Formula; Symmetry; System; Functional; VBM depth below vacuum [eV]; measured
Hg2GeSiP4 (001); I-4; outermost layer a half layer of P, subsurface HgSi, from the bulk band edges; DFT (r2SCAN); 5.42; -
CaTiO3; Cmcm; (110) surface, ending in 2 O over O, from the bulk band edges; DFT (r2SCAN); 6.58; -
4H-BaSrMn2O6 (10-11); -; outermost layer BaO2 (out of BaO3), subsurface Sr, from the bulk band edges; r2SCAN+U; 4.68; -
Sb2Se3; C2/m; (100) surface, ending in Se over Sb, from the bulk band edges; hybrid DFT (HSE06); 5.30; Sb2Se3 (orthorhombic, Pbnm setting, Pnma): ionisation energy 5.13 eV ((100) face, XPS valence band edge and secondary electron cut-off)
CaCoN3 (010); C2/m; outermost layer CaCoN3, subsurface CaCoN3, from the bulk band edges; DFT (r2SCAN); 2.96; -
chalcopyrite AgInSe2 (102); I-42d; outermost layer AgInSe2, subsurface AgInSe2, from the bulk band edges; hybrid DFT (HSE06); 5.97; -
BaSr2GaO4F (100); I4/mcm; outermost layer Sr, subsurface 2 O, from the bulk band edges; DFT (r2SCAN); 4.48; -
Ba5Bi3; P63/mcm; (10-11) surface, ending in Bi over half a plane of Ba and Ba, from the bulk band edges; r2SCAN+rVV10; 3.16; -